Calculated properties

According to r2SCAN, GaAlB$_2$N$_4$ [Cm] (biaxial ε$_∥$ = -0.8%, (100) plane) has an energy relative to the unstrained structure of 2.230 meV atom⁻¹ and an average in-plane stress (tensile positive) of -5.031 GPa.
At the PET-OMAD-S (machine-learned potential) level, A15 V$_3$Au shows an atomic volume of 13.9 A^3/atom. Experiment gives V3Au (Pm-3m) a volume of 15.57 Å³/atom (diffraction).
At the HSE06 level, InGa$_3$Sb$_3$As [Pmm2] shows an atomic volume of 28.7 A^3/atom.
At the r2SCAN level, CaBiS$_2$Br [C2/m] (biaxial ε$_∥$ = +1%, (010) plane) shows an energy relative to the unstrained structure of 1.010 meV atom⁻¹ and an average in-plane stress (tensile positive) of 0.573 GPa.
According to PBEsol, HfTi$_3$Zn$_2$ [P$\bar{3}$m1] has a near-Fermi-level density of states (DOS, window half-width ≈ 0.2 eV) of 1.486 states/eV per atom, a spin polarization near E$_F$ of -10.43 %, a Voigt–Reuss–Hill shear modulus of 47.61 GPa, a polycrystalline Young's modulus (Hill) of 125.8 GPa, an elastic stiffness c11 of 184.1 GPa and an elastic stiffness c12 of 113.3 GPa.
At the r2SCAN+SOC level, PdRh$_2$Pt [I$\bar{4}$m2] shows an atomic volume of 14.4 A^3/atom.
At the PET-OMAD-S (machine-learned potential) level, Hf$_2$TaNbGe$_2$ [Immm] shows a Voigt–Reuss–Hill shear modulus of 65.34 GPa, a polycrystalline Young's modulus (Hill) of 170.8 GPa, a VRH Poisson's ratio of 0.307, a longitudinal sound velocity v$_l$ (polycrystalline) of 4.418 km/s, a polycrystalline shear wave velocity of 2.333 km/s and a Debye temperature from elastic wave velocities of 296.9 K.
According to r2SCAN+D3(BJ), LuHBr$_2$ [P6$_3$/mmc] has a lowest zone-centre optic mode frequency (negative when imaginary) of 15.39 cm^-1.
At the BLYP level, HgO2 [Pa-3] shows a near-Fermi-level density of states (DOS, window half-width ≈ 0.4 eV) of 0.318 states/eV per atom.
According to r2SCAN+rVV10, AgCuGa2 [Pmm2] has a formation energy per atom of 0.07 eV/atom.
According to PBEsol, Ba$_2$Al$_3$GaTe$_8$ [P$\bar{4}$2m] has a hole conductivity effective mass (directional harmonic mean) of 0.297 mₑ, a highest zone-center phonon frequency of the computed cell of 350.9 cm^-1, an enthalpy of mixing ΔH$_{mix}$ from the P4/nbm end members BaAl$_2$Te$_4$ and BaGa$_2$Te$_4$ of 0.177 meV atom⁻¹, a Voigt–Reuss–Hill shear modulus of 14.45 GPa, a polycrystalline Young's modulus (Hill) of 36.34 GPa and a VRH Poisson's ratio of 0.258.
At the LDA level, Y2S2Se [Immm] shows a lowest zone-centre optic mode frequency (negative when imaginary) of 57.42 cm^-1.
According to HISS, wurtzite GaN [P6$_3$mc] (+2.25% shear deformation between [1$\bar{1}$00] and [11$\bar{2}$0]) has a lowest zone-centre optic mode frequency (negative when imaginary) of 150.9 cm^-1.
According to r2SCAN-L, ZrTiMo2Si2 [P4mm] has a formation energy per atom of -0.52 eV/atom.
At the MVS level, TiPt$_4$Al [Cmmm] (biaxial ε$_∥$ = +2%, (001) plane) shows a calculated E$_g$ of 0.00 eV.
At the LDA level, Rb2SiH6 [Fm-3m] (on the lattice of Cs2SiH6) shows a lowest zone-centre optic mode frequency (negative when imaginary) of 73.56 cm^-1.
According to PBEsol+D3, 4H-SnS$_2$ (+3.6% shear deformation between [0001] and [1$\bar{1}$00]) has an energy relative to the unstrained structure of 1.143 meV atom⁻¹ and a shear component of the stress tensor of 0.439 GPa.
At the PBEsol level, Y$_3$AsTe$_2$ [P$\bar{3}$m1] shows an atomic volume of 26.6 A^3/atom.
According to HISS, InSbS [P2$_1$/m] (constrained to the InAsS lattice) has a calculated E$_g$ of 0.00 eV.
According to SOGGA, CaZrTi$_2$O$_7$ [C2] has an orientationally averaged electronic relative permittivity ε$_r$,∞ of 4.444 and an isotropically averaged refractive index n(λ → ∞) of 2.108.
According to PBEsol, K4ICl7 [P1] has a crystallographic density D$_x$ of 2.190 g/cc, an average distance from each atom to its closest neighbor of 2.707 Å, a unit cell dimension c of 10.03 Å, an average distance between each Cl atom and its closest neighbour of 2.417 Å and an average distance between each I atom and its closest neighbour of 2.901 Å.
According to HSE06, BaSrCa$_2$P$_2$O [I4mm] (uniaxial strain ∥ [001]: +0.5%) has an atomic volume of 24.7 A^3/atom.
According to optB86b-vdW, NiIn2S4 [C2/m] has a magnetization M of 0.00 μB per atom.
According to PBEsol, Y$_2$Pt$_3$CuAl$_2$ [P3m1] has an elastic stiffness c33 of 171.6 GPa, an elastic stiffness c44 of 50.87 GPa, a VRH Poisson's ratio of 0.327, a longitudinal sound velocity v$_l$ (polycrystalline) of 4.358 km/s, a polycrystalline shear wave velocity of 2.209 km/s and a Debye temperature from elastic wave velocities of 281.3 K.